{"formula": "Li6CS", "sg": "P-6m2", "case": "+3% biaxial strain in (0001), no Poisson relaxation", "xc": "GGA-PBEsol", "remark": "doubtful", "mean nearest-neighbor separation [Å]": 2.197, "shortest C nearest-neighbour distance [Å]": 2.064, "maximum first-shell C–neighbour separation r_max [Å]": 2.595}
{"formula": "CdI2-type MgI2", "case": "under biaxial strain of +2.4% in the (0001) plane", "xc": "CHGNet 0.3.0+D3(BJ) (machine-learned potential)", "volume per atom [Å³ per atom]": 34.0, "observed": "unstrained MgI2 (P-3m1): volume 34.18 Å³/atom (150 K, diffraction)"}
{"formula": "VTaNbO6", "sg": "C2/m", "xc": "GGA-PBE", "electronic DOS in a window of about ±0.4 eV centered on the Fermi energy [states/eV per atom]": 0.349, "spin polarization near the Fermi level [%]": 51.54, "highest spin magnetic moment among all atomic sites [μB]": 2.180}
{"formula": "Cr3Ge", "sg": "Pm-3n", "xc": "r²SCAN", "electronic DOS in a window of about ±0.2 eV centered on the Fermi energy [states/eV per atom]": 0.748}
{"formula": "Ga3AlAs2Bi2", "sg": "Cm", "case": "fixed Ga3AlAs2Sb2 cell", "xc": "GGA-PBEsol", "minimum optical phonon frequency ω_min at the Γ point (imaginary modes negative) [cm-1]": 25.91}
{"formula": "PbSi2Ge3", "sg": "P3m1", "xc": "GGA-PBE", "heat of formation [eV per atom]": 0.19}
{"formula": "Ti2SiGe", "sg": "Pmmm", "xc": "GGA-PBE", "minimum optical phonon frequency ω_min at the Γ point (imaginary modes negative) [cm-1]": 81.28}
{"formula": "Ga4AlSb5", "sg": "I-4", "xc": "PET-MAD-S 1.6+D3(BJ) (machine-learned potential)", "c44 [GPa]": 37.10, "ν_H": 0.270, "calculated Vickers hardness (empirical relation) [GPa]": 4.236, "longitudinal sound speed in the polycrystalline material [km/s]": 4.091, "v_t (polycrystal) [km/s]": 2.296, "θ_D from elastic constants [K]": 248.9}
{"formula": "InLi3H8N4", "sg": "I-4", "xc": "GGA-PBEsol", "ρ_calc [g/cm^3]": 2.055, "mean nearest-neighbor separation [Å]": 1.332, "lattice parameter along the a axis [Å]": 4.998, "c [Å]": 12.92, "average nearest-neighbor distance at the 14-coordinate In site [Å]": 2.873}
{"formula": "Cd2HgS3", "sg": "P3m1", "case": "under biaxial strain of +2% in the (0001) plane", "xc": "Stillinger-Weber (force field)", "minimum optical phonon frequency ω_min at the Γ point (imaginary modes negative) [cm-1]": 60.07}
{"formula": "LaScTa2O8", "sg": "P2", "xc": "SevenNet-l3i5+D3(BJ) (machine-learned potential)", "volume per atom [Å³ per atom]": 12.9}
{"formula": "SrPbTiSnO6", "sg": "R3m", "case": "-0.75% uniaxial strain along [0001]", "xc": "PET-MAD-S 1.6 (machine-learned potential)", "volume per atom [Å³ per atom]": 12.7}
{"formula": "Ag6GaSb", "sg": "Pmm2", "case": "uniaxial strain ε = -0.75% along [100]", "xc": "r²SCAN", "volume per atom [Å³ per atom]": 18.2}
{"formula": "FeSe", "case": "2D form, strained +1% along both in-plane axes", "xc": "GGA-PBEsol", "remark": "doubtful", "work function Φ [eV]": 4.43}
{"formula": "SrSnO3", "sg": "Cmcm", "xc": "MACE-MPA-0 (machine-learned potential)", "heat of formation [eV per atom]": -2.32}
{"formula": "monoclinic InSe", "case": "at a pressure of 1.5 GPa", "xc": "PBE+D3(BJ)", "volume per atom [Å³ per atom]": 24.6}
{"formula": "LuTeVO6", "sg": "P-31c", "xc": "PBE+U", "highest spin magnetic moment among all atomic sites [μB]": 0.000}
{"formula": "Na2CrFeF6", "sg": "C2/m", "case": "-3% biaxial strain in the (001) plane, other dimensions held", "xc": "GGA-PBE", "mean nearest-neighbor separation [Å]": 2.101, "shortest F nearest-neighbour distance [Å]": 1.960, "maximum first-shell F–neighbour separation r_max [Å]": 2.306}
{"formula": "KRbCd2O3", "sg": "R-3m", "xc": "r²SCAN", "volume per atom [Å³ per atom]": 27.6}
{"formula": "B2 MnAu", "sg": "Pm-3m", "case": "+3% biaxial strain in the (111) plane", "xc": "r²SCAN", "electronic DOS in a window of about ±0.4 eV centered on the Fermi energy [states/eV per atom]": 0.432, "highest spin magnetic moment among all atomic sites [μB]": 4.240, "observed": "unstrained MnAu (body-centred tetragonal, c/a < 1, P4/mmm): ordered moment 4.2 μB (for Mn)"}
{"formula": "Y3Pd4", "sg": "R-3", "case": "uniaxial strain ε = +3% along [0001]", "xc": "DFT-LDA", "volume per atom [Å³ per atom]": 19.5}
{"formula": "W2MoSi6", "sg": "C222", "case": "under biaxial strain of +1% in the (001) plane", "xc": "PET-OMAD-S+D3(BJ) (machine-learned potential)", "energy relative to the unstrained structure [meV/atom]": 3.350, "avg. in-plane stress (+ = tension) [GPa]": 4.053}
{"formula": "PbCuOF", "sg": "P4/nmm", "xc": "GGA-PBE", "heat of formation [eV per atom]": -0.99}
{"formula": "Pb3GeSe4", "case": "sheet", "xc": "HSE06@PBE", "remark": "doubtful", "VBM depth below vacuum [eV]": 4.24}